Computed values

With MACE-MPA-0 (machine-learned potential), we obtain for Hf4Fe3Ir [P4/mmm] a C44 of 67.87 GPa, a Poisson's ratio (Hill) of 0.303, a polycrystalline P-wave velocity of 4.136 km/s, a speed of sound (shear waves, polycrystal) of 2.200 km/s and a Debye temperature (elastic) of 290.9 K.
Calculations on Ga4NAs2Bi [R3m] with PET-OMat-S (machine-learned potential) yield a C44 of 17.40 GPa, a Poisson's ratio (Hill) of 0.357, a polycrystalline P-wave velocity of 3.611 km/s, a speed of sound (shear waves, polycrystal) of 1.704 km/s and a Debye temperature (elastic) of 201.3 K.
With PET-OMat-S (machine-learned potential), we obtain for Ti5VAlC3 [R3m] a C44 of 57.09 GPa, a Poisson's ratio (Hill) of 0.266, a polycrystalline P-wave velocity of 7.544 km/s, a speed of sound (shear waves, polycrystal) of 4.257 km/s and a Debye temperature (elastic) of 599.2 K.
With SevenNet-l3i5 (machine-learned potential), we obtain for ordered LaP0.8Sb0.2 [R-3m] a C44 of 46.58 GPa, a Poisson's ratio (Hill) of 0.290, a polycrystalline P-wave velocity of 4.648 km/s, a speed of sound (shear waves, polycrystal) of 2.526 km/s and a Debye temperature (elastic) of 273.2 K.
Calculations on Ta2Cr3Ni [R-3m] with PET-OMat-S (machine-learned potential) yield a C44 of 80.94 GPa, a Poisson's ratio (Hill) of 0.337, a polycrystalline P-wave velocity of 5.236 km/s, a speed of sound (shear waves, polycrystal) of 2.594 km/s and a Debye temperature (elastic) of 363.5 K.
Calculations on Co4ZnGa3 [R-3m] with PET-OMat-S (machine-learned potential) yield a C44 of 69.69 GPa, a Poisson's ratio (Hill) of 0.298, a polycrystalline P-wave velocity of 5.596 km/s, a speed of sound (shear waves, polycrystal) of 3.001 km/s and a Debye temperature (elastic) of 436.8 K.
With r²SCAN, we obtain for TiCo5 [F-43m] (on the lattice of HfCo5) (remark: doubtful) a C44 of 91.49 GPa, a maximum local spin moment of 1.960 Bohr magnetons, a Poisson's ratio (Hill) of 0.303, a polycrystalline P-wave velocity of 5.401 km/s, a speed of sound (shear waves, polycrystal) of 2.869 km/s and a Debye temperature (elastic) of 411.5 K.
With PBEsol, we obtain for NbTi3P2 [I4mm] a C44 of 97.46 GPa, a Poisson's ratio (Hill) of 0.276, a polycrystalline P-wave velocity of 7.338 km/s, a speed of sound (shear waves, polycrystal) of 4.083 km/s and a Debye temperature (elastic) of 555.4 K.
With r²SCAN, we obtain for K3SeF [Pm-3m] (cell parameters taken from K3TeF) a C44 of 10.49 GPa, a Poisson's ratio (Hill) of 0.191, a polycrystalline P-wave velocity of 3.706 km/s, a speed of sound (shear waves, polycrystal) of 2.291 km/s and a Debye temperature (elastic) of 244.7 K.
Calculations on TiRhCu2 [I4/mmm] with MACE-MPA-0 (machine-learned potential) yield a C44 of 116.8 GPa and a Poisson's ratio (Hill) of 0.335.
With PET-OMat-S (machine-learned potential), we obtain for CsCN [R3m] a C44 of 16.89 GPa, a Poisson's ratio (Hill) of 0.188, a polycrystalline P-wave velocity of 3.014 km/s, a speed of sound (shear waves, polycrystal) of 1.869 km/s and a Debye temperature (elastic) of 205.6 K.
Calculations on LiAgCrO4 [I-4] with MACE-MPA-0 (machine-learned potential) yield a C44 of 11.98 GPa, a Poisson's ratio (Hill) of 0.373, a polycrystalline P-wave velocity of 3.532 km/s, a speed of sound (shear waves, polycrystal) of 1.587 km/s and a Debye temperature (elastic) of 213.2 K.
With PET-MAD-S 1.6 (machine-learned potential), we obtain for La2Au6Si [P-3m1] a C44 of 25.10 GPa, a Poisson's ratio (Hill) of 0.405, a polycrystalline P-wave velocity of 3.058 km/s, a speed of sound (shear waves, polycrystal) of 1.224 km/s and a Debye temperature (elastic) of 149.4 K.
Calculations on ZrW2CrN2 [P4mm] with MACE-MPA-0 (machine-learned potential) yield a C44 of 87.66 GPa, a Poisson's ratio (Hill) of 0.342, a polycrystalline P-wave velocity of 5.901 km/s, a speed of sound (shear waves, polycrystal) of 2.894 km/s and a Debye temperature (elastic) of 421.2 K.
Calculations on Co3Fe2Pt [P3m1] with MACE-MPA-0 (machine-learned potential) yield a C44 of 49.02 GPa, a Poisson's ratio (Hill) of 0.339, a polycrystalline P-wave velocity of 5.079 km/s, a speed of sound (shear waves, polycrystal) of 2.505 km/s and a Debye temperature (elastic) of 360.6 K.
With SevenNet-l3i5 (machine-learned potential), we obtain for CdMg2ZnS4 [P3m1] a C44 of 16.51 GPa, a Poisson's ratio (Hill) of 0.349, a polycrystalline P-wave velocity of 5.104 km/s, a speed of sound (shear waves, polycrystal) of 2.456 km/s and a Debye temperature (elastic) of 288.6 K.
Calculations on CuNb2Sb3 [P-4m2] with PET-OMAD-S (machine-learned potential) yield a C44 of 77.64 GPa, a Poisson's ratio (Hill) of 0.266, a polycrystalline P-wave velocity of 4.978 km/s, a speed of sound (shear waves, polycrystal) of 2.812 km/s and a Debye temperature (elastic) of 347.3 K.
With MACE-MPA-0 (machine-learned potential), we obtain for Ag6TaNbS8 [P-4m2] a C44 of 7.19 GPa, a Poisson's ratio (Hill) of 0.287, a polycrystalline P-wave velocity of 2.880 km/s, a speed of sound (shear waves, polycrystal) of 1.575 km/s and a Debye temperature (elastic) of 169.6 K.
With MACE-MPA-0 (machine-learned potential), we obtain for LuSc2ZnN [P4/mmm] a C44 of 70.55 GPa, a Poisson's ratio (Hill) of 0.235, a polycrystalline P-wave velocity of 5.397 km/s, a speed of sound (shear waves, polycrystal) of 3.175 km/s and a Debye temperature (elastic) of 400.6 K.
Calculations on FeCo3Zn4 [P4/mmm] with SevenNet-l3i5 (machine-learned potential) yield a C44 of 83.98 GPa, a Poisson's ratio (Hill) of 0.338, a polycrystalline P-wave velocity of 5.104 km/s, a speed of sound (shear waves, polycrystal) of 2.528 km/s and a Debye temperature (elastic) of 365.3 K.
Calculations on Co2CuAl4 [R-3m] with MACE-MPA-0 (machine-learned potential) yield a C44 of 53.83 GPa, a Poisson's ratio (Hill) of 0.294, a polycrystalline P-wave velocity of 6.670 km/s, a speed of sound (shear waves, polycrystal) of 3.601 km/s and a Debye temperature (elastic) of 507.6 K.
Calculations on Fe2Co4Pd [R3m] with EAM (force field) yield a C44 of 46.09 GPa, a Poisson's ratio (Hill) of 0.353, a polycrystalline P-wave velocity of 4.953 km/s, a speed of sound (shear waves, polycrystal) of 2.359 km/s and a Debye temperature (elastic) of 345.4 K.
With TPSS, we obtain for KPbF3 [Pm-3m] a C44 of 6.90 GPa, a Poisson's ratio (Hill) of 0.341, a polycrystalline P-wave velocity of 3.696 km/s, a speed of sound (shear waves, polycrystal) of 1.815 km/s and a Debye temperature (elastic) of 215.0 K.
Calculations on fluorite-type LaH2 [Fm-3m] with PBEsol yield a C44 of 47.78 GPa, a Poisson's ratio (Hill) of 0.289, a polycrystalline P-wave velocity of 4.552 km/s, a speed of sound (shear waves, polycrystal) of 2.481 km/s and a Debye temperature (elastic) of 337.3 K. In the lab, it shows a Debye temperature of 348 K (calorimetric, low-temperature heat capacity).